Q: What does r2SCAN meta-GGA give for Ca2PbMoO6 in R3, rhombohedral?
A: The calculated VBM–CBM gap is 2.28 eV.

Q: What does GGA-PBE give for KAg2As4 in I4/mmm, tetragonal?
A: The calculated VBM–CBM gap is 0.00 eV.

Q: What does r2SCAN meta-GGA give for HfBeSi in P63/mmc, hexagonal?
A: The calculated VBM–CBM gap is 0.00 eV.

Q: What does HSE06 hybrid DFT give for rock-salt ScAs in Fm-3m?
A: The calculated VBM–CBM gap is 0.00 eV.
When it is measured, the band gap is 0 eV (metallic, no gap).

Task: estimate the HSE06 hybrid DFT result for GaGeSiAs in R3m, rhombohedral.
Answer: calculated VBM–CBM gap 1.39 eV

Q: What does r2SCAN meta-GGA give for O3-NaScO2?
A: The calculated VBM–CBM gap is 4.59 eV.

Q: What does HSE06 hybrid DFT give for NbS2Cl2 in C2/m, monoclinic?
A: The calculated VBM–CBM gap is 2.33 eV.
Measurements on NbS2Cl2 (C2/m) find a band gap of 1.89 eV (single crystal, 298 K, indirect, optical absorption).

Q: What does G0W0 with spin-orbit coupling give for NaBiP2S6 in Pc, monoclinic?
A: The calculated VBM–CBM gap is 2.09 eV.

Task: estimate the HSE06 hybrid DFT result for AgBiS2 (silver bismuth sulfide) in R-3m, rhombohedral.
Answer: calculated VBM–CBM gap 1.14 eV
Experiment gives AgBiS2 (alloy, Fm-3m) a band gap of 0.98 eV (295 K, UV-Vis-NIR absorption).

Task: estimate the HSE06 hybrid DFT result for RbTlH2S2 in I4/m, tetragonal.
Answer: calculated VBM–CBM gap 3.00 eV

Task: estimate the HSE06 hybrid DFT result for VO2F (vanadium dioxyfluoride) in Cc, monoclinic.
Answer: calculated VBM–CBM gap 3.47 eV

Q: What does HSE06 hybrid DFT give for InGeTe3 in R-3?
A: The calculated VBM–CBM gap is 1.17 eV.

Task: estimate the GGA-PBEsol result for NiSnTe in F-43m, cubic.
Answer: calculated VBM–CBM gap 0.00 eV

Q: What does GGA-PBEsol give for Li3Au2Ga3 in P-4m2, tetragonal?
A: The calculated VBM–CBM gap is 0.00 eV.

Task: estimate the HSE06 hybrid DFT result for Ag2ZrCl6 in P-31m, trigonal.
Answer: calculated VBM–CBM gap 3.52 eV

Task: estimate the HSE06 hybrid DFT result for CuCoO2 in P63/mmc, hexagonal.
Answer: calculated VBM–CBM gap 2.45 eV

Task: estimate the GGA-PBEsol result for BaSn(BO3)2 in R-3, rhombohedral.
Answer: calculated VBM–CBM gap 3.82 eV

Task: estimate the r2SCAN meta-GGA result for Sc2SnC MAX phase.
Answer: calculated VBM–CBM gap 0.00 eV

Q: What does r2SCAN+rVV10 give for LuYC2OBr2 in Cm, monoclinic (ISPIN = 1)?
A: The calculated VBM–CBM gap is 0.69 eV.

Task: estimate the r2SCAN meta-GGA result for BaCu2O2 in C2/m, monoclinic.
Answer: calculated VBM–CBM gap 0.50 eV

Q: What does r2SCAN meta-GGA give for Cs3TlAs4F16 in P1, triclinic?
A: The calculated VBM–CBM gap is 5.06 eV.

Task: estimate the r2SCAN+rVV10 result for Li2MgSnSe4 in I-42m, tetragonal.
Answer: calculated VBM–CBM gap 1.96 eV
Experiment gives Li2MgSnSe4 (orthorhombic) a band gap of 2.62 eV.

Task: estimate the HSE06 hybrid DFT result for CaMgAs2O7 in C2.
Answer: calculated VBM–CBM gap 5.53 eV

Q: What does HSE06 hybrid DFT give for Ga3SbSe2Br2 in Imm2, orthorhombic?
A: The calculated VBM–CBM gap is 1.71 eV.